First-principles data

PBE+D3(BJ) predicts that ZrSe2 (space group P-3m1) (remark: doubtful) has a G_H of 27.12 GPa, a Young's modulus E in the Hill approximation of 64.36 GPa, a C11 of 112.5 GPa, a C12 of 22.11 GPa, a C13 of 6.58 GPa and a C33 of 46.14 GPa. LDA gives Al7N2P3As2 (space group Cm) an average volume per atom of 17.0 Å³/atom. PET-OMAD-S (machine-learned potential) predicts that Mg2CdZnS4 (space group P4mm) (at 4.5 GPa) has an average volume per atom of 16.8 Å³/atom. PBE predicts that Ba2Ru2N3F3 (space group Fmm2) has a heat of formation of -1.38 eV/atom. SevenNet-0 (machine-learned potential) gives GeScSbSe2Te2 (space group I-4m2) (remark: without LO-TO splitting) an ω_max(Γ) of 169 1/cm. revPBE gives InP (remark: without LO-TO splitting) an ω_max(Γ) of 284 1/cm. When it is measured, the highest zone-centre phonon is 306.9 cm⁻¹ (zinc blende (B3), confocal micro-Raman). MACE-MPA-0 (machine-learned potential) predicts that La2FeAlO6 (space group I4/m) (-1.5% biaxial strain in the (110) plane) has an average volume per atom of 11.6 Å³/atom. GFN1-xTB (tight binding) predicts that 3C-SiC (space group F-43m) (under biaxial strain of -0.5% in the (111) plane) (remark: without LO-TO splitting) has an ω_max(Γ) of 698 1/cm. Measurements on unstrained SiC (3C (zinc blende), F-43m) find a highest zone-centre phonon of 797.5 cm⁻¹ (292 K, FTIR reflectance).